Calculated properties

## Zn₆AuPd₂ (P6̄2m, no. 189)
rev-vdW-DF2 results
volume per atom: 15 Å^3/atom

## SnMo₃S₇Te (P3m1, no. 156)
HSE06+D3(BJ) results
compression modulus: 66 GPa

## Mo₃TiS₆Te₂ (P3m1, no. 156), under biaxial strain of +3% in the (0001) plane
rVV10 results
lowest optical phonon frequency at Γ (imaginary shown as negative): 14.39 cm-1

## CdMg₂O₃ (P4/nmm, no. 129)
r2SCAN results
crystal density: 5.345 g/cc
⟨d_NN⟩: 2.091 angstrom
unit-cell parameter a: 3.135 angstrom
cell parameter along the c axis: 13.22 angstrom
⟨d_NN⟩ (Cd site, 6-fold coordination): 2.300 angstrom

## Al₃W₈C (P422, no. 89)
PET-OMat-S (machine-learned potential) results
remark: without LO-TO splitting
top zone-centre optical mode: 562 cm-1

## LaCuO₂ (R3̄m, no. 166)
HSE06 results
calculated bandgap: 3.2 eV

## Mg3SiO (Pm-3m)
r2SCAN results
remark: without LO-TO splitting
top zone-centre optical mode: 445 cm-1

## ordered Si₀.₅Ge₀.₅ (P4₃22, no. 95), uniaxially strained by +2.4% along [001], zero transverse strain
LDA results
calculated bandgap: 0.3 eV
measured: Si0.5Ge0.5 (alloy, amorphous): optical gap 1.43 eV (film, hydrogenated a-Si,Ge:H, about 50 at.% Ge, magnetron sputtered, Tauc plot)

## Cs2CaCdBi2 (P-4m2)
N12 results
compression modulus: 13 GPa

## Bi₂LiLa (P4/nmm, no. 129)
WC results
remark: doubtful
electronic density of states near the Fermi level (within about 0.2 eV): 0.287 states/eV per atom

## ordered AgCl₀.₇₅Br₀.₂₅ (Pm3̄m, no. 221)
PBEsol results
ε_∞ (isotropic average): 5.759
long-wavelength refractive index n_∞ averaged over polarisation directions: 2.400
n_e − n_o: 0.000

## ordered Hf₀.₅Zr₀.₅S₁.₅Se₀.₅ (Cm, no. 8)
r2SCAN+D3(BJ)-ATM results
ΔE_f: -1.8 eV atom⁻¹

## Cd₂K₂F₄BrCl (I4mm, no. 107)
PBEsol results
remark: without LO-TO splitting
top zone-centre optical mode: 424 cm-1

## hexagonal Y2O2S (P-3m1)
HSE06 results
calculated bandgap: 4.2 eV
measured: band gap 4.8 eV

## MoTiSSe₃ (P3m1, no. 156)
GFN1-xTB (tight binding) results
remark: doubtful: it relaxed to a cell whose proportions differ from the given one's by over 8%
electronic density of states near the Fermi level (within about 0.2 eV): 0.635 states/eV per atom

## RuNi₃Mn₂Sc₂ (Fmmm, no. 69)
SevenNet-l3i5 (machine-learned potential) results
remark: without LO-TO splitting
top zone-centre optical mode: 304 cm-1

## Ag8Al (I4/mmm), -3% biaxial strain in the (110) plane
r2SCAN results
unit-cell parameter a: 8.711 angstrom
cell parameter along the c axis: 3.980 angstrom
crystal density: 9.814 g/cc
⟨d_NN⟩: 2.787 angstrom
minimum distance from Al to its nearest neighbors: 2.768 angstrom
d_max from Al to its first coordination shell: 2.896 angstrom

## V₂WTaP₄ (Fmm2, no. 42)
PET-OMat-S (machine-learned potential) results
lowest optical phonon frequency at Γ (imaginary shown as negative): 134.3 cm-1

## AlAu₄Mg₃ (P4/mmm, no. 123)
r2SCAN+D3(BJ)-ATM+SOC results
calculated bandgap: 0.0 eV

## Cu₂CaSiS₄ (I4̄2m, no. 121)
HSEsol results
lowest optical phonon frequency at Γ (imaginary shown as negative): 67.52 cm-1

## BeMgGe₂As₄ (I4̄, no. 82)
r2SCAN results
compression modulus: 67 GPa

## Si₅C₃Ge₂ (I4̄m2, no. 119), under biaxial strain of +1.6% in the (001) plane
AM05 results
electronic density of states near the Fermi level (within about 0.2 eV): 0.145 states/eV per atom

## Ca₄AsSbO (I4mm, no. 107), under biaxial strain of +1.6% in the (100) plane, other dimensions fixed
LDA results
lowest optical phonon frequency at Γ (imaginary shown as negative): 87.19 cm-1

## AgNi₆Sb (P6̄m2, no. 187)
LDA results
electronic density of states near the Fermi level (within about 0.2 eV): 1.423 states/eV per atom
maximum spin magnetic moment on a single atom: 0.005 μ_B